monoclinic GdNbO4: calculated and measured properties

Band gap
- calculated, mBEEF: 3.92 eV
- calculated, PBEsol+U: 3.49 eV
- calculated, HSEsol: 5.07 eV
- calculated, HISS: 5.92 eV
- calculated, PBEsol+SOC: 3.21 eV
- calculated, DFT-HSE06: 5.25 eV
- calculated, DFT-PBEsol: 3.30 eV
- calculated, DFT-r2SCAN: 4.14 eV
- calculated, DFT (LDA): 3.15 eV
- calculated, r2SCAN+rVV10: 4.11 eV
- expt.: 4.93 eV (monoclinic fergusonite, powder, UV-vis diffuse reflectance)

Néel temperature
- calculated, DFT-r2SCAN: 2.1 K
- calculated, r2SCAN linear response, Monte Carlo: 2 K
- expt.: 1.67 K

Bulk modulus
- calculated, r2SCAN+rVV10: 151 GPa
- calculated, DFT-r2SCAN: 144 GPa
- expt.: 164 GPa (powder, high-pressure X-ray diffraction)